DFT results

Sr4VO6 (R-3c)
functional: PBE+U
largest spin moment on one atom: 0.980 μB

TiCrC (R3m), in the TiMoC lattice
functional: PBE
density of states within about 0.2 eV of the Fermi level: 0.955 states/eV per atom
mean Fermi velocity: 2.128 10⁵ m/s
spin polarisation near the Fermi level: -0.24 %
largest spin moment on one atom: 1.334 μB
Drude plasma energy (mean over directions): 3.287 eV
Drude plasma energy (in the basal plane): 3.404 eV

WTaS2Se2 (P-6m2)
functional: PBE+D3(BJ)
density of states within about 0.2 eV of the Fermi level: 0.437 states/eV per atom

cubic perovskite BZO, ε_[111] = +0.8%, uniaxial
functional: LDA
volume: 14.5 Å³/atom
expt.: unstrained BaZrO3 (Pm-3m): volume 14.73 Å³/atom (diffraction)